crystal & symmetry & case & measured & method & remark & result \\
\hline
tetragonal Gd$_{2}$CuO$_{4}$ & I4/mmm & - & - & DFT-PBE & - & enthalpy of formation -2.61 eV atom⁻¹ \\
cubic CeOs$_{4}$P$_{12}$ & Im$\bar{3}$ & - & a = 8.063 Å (X-ray diffraction) & MS2 & - & a 8.048 Å \\
Ba5In4Te4S7 & Imm2 & on the r2SCAN+rVV10 structure & band gap 2.13 eV (optical absorption edge) & B3LYP & - & theoretical energy band gap 2.40 eV \\
sulvanite-type Cu$_{3}$NbS$_{4}$ & - & - & - & DFT (r2SCAN) & - & enthalpy of formation -0.72 eV atom⁻¹ \\
hexagonal Zr$_{5}$Ge$_{3}$ & P6$_{3}$/mcm & - & - & optB88-vdW & - & enthalpy of formation -0.79 eV atom⁻¹ \\
BiMnO3 & C2/c & - & band gap 0.9 eV (monoclinic distorted perovskite, powder, soft X-ray emission and absorption) & r²SCAN, corrected for spin-orbit coupling & - & theoretical energy band gap 0.00 eV \\
monoclinic KCu$_{3}$S$_{2}$ & C2/m & - & a = 14.773, b = 3.946, c = 8.182 Å (single crystal, X-ray diffraction, on the paper's own axes) & DFT (LDA) & - & a 14.171 Å; lattice constant b 3.772 Å; c-axis length 7.995 Å; crystallographic angle β 113.04 degrees \\
Na2Ti3O7 & P21/m & - & volume 12.16 Å³/atom (diffraction) & PET-OMat (a learned potential that was trained on PBE), at its own relaxed structure and not DFT's & - & mean atomic volume 12.5 Å^3/atom \\
Cu2ZnSnS4 & I-4 & - & volume 20.02 Å³/atom (293 K, diffraction) & BLYP & - & mean atomic volume 21.8 Å^3/atom \\
orthorhombic SrZrO$_{3}$ & Pnma & - & a = 4.101 Å (perovskite, on the paper's own axes) & vdW-DF2 & - & a 5.958 Å; lattice constant b 8.371 Å; c-axis length 5.902 Å \\
orthorhombic RbCu$_{2}$VS$_{4}$ & Ama2 & - & a = 7.382, b = 18.187, c = 5.413 Å (293 K, diffraction, on the paper's own axes) & DFT (LDA) & - & a 7.145 Å; lattice constant b 17.600 Å; c-axis length 5.267 Å \\
rhombohedral Tl$_{3}$AsSe$_{3}$ & R3m & - & C11 33.9 GPa (acoustic velocity) & B3LYP & it relaxed far from the starting structure & polycrystalline shear modulus G 1.20 GPa; orientation-averaged Young's modulus 3.32 GPa; isotropic transverse contraction ratio 0.382; elastic tensor component C$_{11}$ 8.5 GPa; elastic tensor component C$_{12}$ 3.7 GPa; elastic tensor component C$_{13}$ 4.3 GPa \\
Tl2Te3 & Cc & - & - & revPBE & - & a 12.410 Å; lattice constant b 7.059 Å; c-axis length 10.624 Å; crystallographic angle β 119.87 degrees \\
orthorhombic LiGaSe$_{2}$ & - & at the r²SCAN equilibrium geometry & band gap 3.57 eV & G0W0@PBE & - & theoretical energy band gap 3.49 eV \\
cubic perovskite CsSnCl$_{3}$ & - & at the r2SCAN+rVV10 geometry & band gap 2.83 eV (cubic perovskite, powder, 300 K, UV-visible diffuse reflectance) & TASK & - & theoretical energy band gap 1.56 eV \\
monoclinic Ba$_{2}$ZnV$_{2}$O$_{8}$ & P2$_{1}$/c & - & volume 15.12 Å³/atom (diffraction) & DFT-PBE & - & mean atomic volume 15.7 Å^3/atom \\
tetragonal BiOI & P4/nmm & - & a = 3.984, c = 9.128 Å (tetragonal) & BLYP & it relaxed far from the starting structure & a 4.101 Å; c-axis length 15.252 Å \\
iron pyrite (FeS$_{2}$) & - & - & - & PBE0 & - & theoretical E$_{g}$ (direct) 3.50 eV \\
hexagonal NbAu$_{2}$ & P6/mmm & - & - & HSE06+D3 & - & enthalpy of formation -0.17 eV atom⁻¹ \\
zircon-type GdVO$_{4}$ & - & - & - & HSEsol & - & enthalpy of formation -3.17 eV atom⁻¹ \\
CaAl2Si2O7(OH)2·H2O & Cmcm & - & formation enthalpy -1162.6 kcal/mol for CaAl2Si2O8(H2O)2 (lawsonite) & MS2 & - & enthalpy of formation -2.42 eV atom⁻¹ \\
α-Cr$_{2}$O$_{3}$ & - & - & a = 4.961, c = 13.599 Å & DFT-PBE & - & a 4.938 Å; c-axis length 13.807 Å \\
211 MAX phase Nb$_{2}$AlC & - & - & - & rev-vdW-DF2 & without LO-TO splitting & ω$_{max}$(Γ) 639 1/cm \\
monoclinic YCd$_{4}$O(BO$_{3}$)$_{3}$ & Cm & at the r²SCAN equilibrium geometry & - & r²SCANh & - & theoretical E$_{g}$ (direct) 3.67 eV \\
MgIn2S4 & Imma & - & - & DFT (LDA) & - & theoretical E$_{g}$ (direct) 1.00 eV \\
SmRh2 & Fd-3m & - & saturation moment per atom 0.177 μB (cubic Laves) & OFR2 & 4f moments left out & net magnetization 0.00 μ_B/atom \\
cubic PbF$_{2}$ & Fm$\bar{3}$m & - & bulk modulus 61.07 GPa (fluorite, 300 K, adiabatic, from single-crystal elastic constants, ultrasonic pulse) & HSEsol & - & compression modulus 80 GPa \\
monoclinic TiS$_{3}$ & P2$_{1}$/m & - & volume 18.12 Å³/atom (293 K, diffraction) & optB88-vdW & - & mean atomic volume 18.8 Å^3/atom \\
ZnTa2O6 & P42/mnm & - & - & DFT (LDA) & - & enthalpy of formation -2.85 eV atom⁻¹ \\
InBr & Cmcm & - & electronic permittivity 6.5 & PBE+D3 & - & high-frequency dielectric constant ε$_{∞}$ 7.86 \\
Nb5Ga3 & I4/mcm & - & volume 16.78 Å³/atom (diffraction) & DFT-PBE & - & mean atomic volume 17.0 Å^3/atom \\
rock-salt YbSe & Fm$\bar{3}$m & - & - & HSEsol & - & theoretical E$_{g}$ (direct) 1.27 eV \\